{"compound": "triclinic ordered W0.75Mo0.25Se1.25Te0.75", "space_group": "P1", "system": "Te-site Sb (next to 3 W), substitution level 1/12", "method": "hybrid DFT (HSE06)", "calculated largest spacing between adjacent energy levels near the Fermi level [eV]": 1.234, "calculated energy gap between occupied and unoccupied states [eV]": 0.000}
{"compound": "tetragonal Ga2Se2Te", "space_group": "I41md", "method": "DD-PBE0", "calculated largest spacing between adjacent energy levels near the Fermi level [eV]": 2.698, "calculated energy gap between occupied and unoccupied states [eV]": 2.698}
{"compound": "hexagonal Tl3CO3F", "space_group": "P63/m", "system": "C-site Si, substitution level 1/4", "method": "DFT (r2SCAN)", "calculated largest spacing between adjacent energy levels near the Fermi level [eV]": 2.812, "calculated energy gap between occupied and unoccupied states [eV]": 2.812}
{"compound": "Sc2VAlO6", "space_group": "R3", "system": "N substituting for O (site 2 of 2), 16.7% N", "method": "hybrid DFT (HSE06)", "calculated largest spacing between adjacent energy levels near the Fermi level [eV]": 3.301, "calculated energy gap between occupied and unoccupied states [eV]": 3.301, "total spin magnetic moment of the cell [μ_B]": 1, "largest atomic spin magnetic moment [μ_B]": 0.820}
{"compound": "Nb6Mn3O11", "space_group": "P-3m1", "method": "r2SCAN+rVV10", "remark": "not the ground state", "calculated largest spacing between adjacent energy levels near the Fermi level [eV]": 0.314, "calculated energy gap between occupied and unoccupied states [eV]": 0.314}
{"compound": "Ni2Mo3O8", "space_group": "P63mc", "method": "hybrid DFT (HSE06)", "calculated largest spacing between adjacent energy levels near the Fermi level [eV]": 2.845, "calculated energy gap between occupied and unoccupied states [eV]": 2.845, "largest atomic spin magnetic moment [μ_B]": 1.746, "lab value": "band gap 1.7 eV (polar hexagonal A2Mo3O8 (kamiokite type), single crystal, optical transmittance), ordered moment 1.1 μB (hexagonal, polar honeycomb M2Mo3O8 type, single crystal, for Ni, 2 K, single-crystal neutron diffraction)"}
{"compound": "AlSb", "space_group": "F-43m", "system": "B substituting for Al, 1 in 27", "method": "r2SCAN+D3(BJ)-ATM", "calculated largest spacing between adjacent energy levels near the Fermi level [eV]": 1.029, "calculated energy gap between occupied and unoccupied states [eV]": 1.029, "lab value": "undoped AlSb (F-43m): band gap 1.6 eV"}
{"compound": "M-type LuTaO4", "space_group": "C2/c", "system": "Nb substituting for Lu, 1 in 4", "method": "mTASK", "calculated largest spacing between adjacent energy levels near the Fermi level [eV]": 3.104, "calculated energy gap between occupied and unoccupied states [eV]": 1.395}